When TaC (Fm-3m) is measured, the volume is 11.04 Å³/atom (diffraction). Calculations on zinc-blende tantalum(IV) carbide with DFT (PBE) yield a volume of 14 Å³ per atom.